First-principles data

HSE06 predicts that Ba2MgMoO6 in Fm-3m has a theoretical min. direct gap of 3.51 eV. Experiment gives it a band gap of 2.7 eV (powder, diffuse reflectance). HSE06+D3 predicts that BaCu2Te2 in Pnma has a theoretical min. direct gap of 1.15 eV, a calculated density of 7.08 g/cm^3 and an energy above the convex hull of competing phases of -29 meV atom⁻¹. HSE06 gives cubic CsSrCl3 a theoretical min. direct gap of 6.60 eV. HSE06 gives Ba3Sb2P in P-62m a theoretical min. direct gap of 1.27 eV. HSE06 predicts that TlLa3O6 in Ia-3 has a theoretical min. direct gap of 2.52 eV and a theoretical band gap including spin-orbit coupling of 2.33 eV. r2SCAN+U predicts that Bi2Fe4O9 in Pbam has a theoretical min. direct gap of 2.61 eV. Measurements on Bi2Fe4O9 (Pbam) find a smallest direct gap of 2.8 eV (film, optical). r²SCAN gives AgGaGeS4 in I-4 (non-spin-polarized) a theoretical min. direct gap of 2.56 eV. Experimentally, AgGaGeS4 (Fdd2) has a band gap of 2.8 eV. HSEsol predicts that Ti2VO4 in Fdd2 has a theoretical min. direct gap of 1.24 eV, a calculated density of 4.93 g/cm^3 and an energy above the convex hull of competing phases of 25 meV atom⁻¹. HSE06 predicts that ScPO4·2H2O in P21/c has a theoretical min. direct gap of 7.16 eV. HSE06 predicts that K2Sr3Br8 in C2/m has a theoretical min. direct gap of 5.77 eV. HSE06 gives InSiTe3 in P-31m a theoretical min. direct gap of 1.19 eV and a theoretical band gap including spin-orbit coupling of 0.65 eV. HSE06 predicts that LaO(O2) in Cmcm has a theoretical min. direct gap of 1.46 eV. HSE06 gives Ba3FeO5 in Pnma a theoretical min. direct gap of 1.84 eV, a calculated density of 5.74 g/cm^3 and an energy above the convex hull of competing phases of 16 meV atom⁻¹. r²SCAN gives Zr2Ru5Si3 in R-3m a theoretical min. direct gap of 0.28 eV and a theoretical band gap including spin-orbit coupling of 0.00 eV. HSE06 gives Ge2V3O8 in Cmce a theoretical min. direct gap of 1.64 eV, a calculated density of 5.05 g/cm^3 and an energy above the convex hull of competing phases of 29 meV atom⁻¹. HSE06 predicts that CaMgO2 in Pmmn has a theoretical min. direct gap of 5.95 eV. HSE06 gives AgAlSeS in Cc a theoretical min. direct gap of 2.69 eV and a theoretical band gap including spin-orbit coupling of 2.67 eV. HSE06 predicts that Ca4P6O19 in P-1 has a theoretical min. direct gap of 7.46 eV. HSE06+D3 predicts that Sr2CdAs2 in Cmc21 has a theoretical min. direct gap of 1.40 eV, a calculated density of 5.34 g/cm^3 and an energy above the convex hull of competing phases of -57 meV atom⁻¹. HSE06 gives huntite-type NdGa3(BO3)4 (remark: 4f levels left out) a theoretical min. direct gap of 6.92 eV. HSE06 predicts that Bi3SbS6 in P21/m has a theoretical min. direct gap of 1.65 eV, a calculated density of 5.77 g/cm^3 and an energy above the convex hull of competing phases of 25 meV atom⁻¹. HSE06 gives ordered CdTe0.2S0.8 in I-4m2 a theoretical min. direct gap of 1.43 eV and a theoretical band gap including spin-orbit coupling of 1.21 eV. Measurements on CdTe0.2S0.8 (alloy) find an optical gap of 2.0 eV (film, direct allowed transition, Tauc plot). Measurements on CdTe0.2S0.8 (alloy, wurtzite, P63mc) find an optical gap of 2.0 eV (film, direct allowed transition, optical transmission). HSE06 gives LiZnSb in F-43m a theoretical min. direct gap of 1.57 eV. HSE06 gives Li2Si2O5 in Ccc2 a theoretical min. direct gap of 7.28 eV.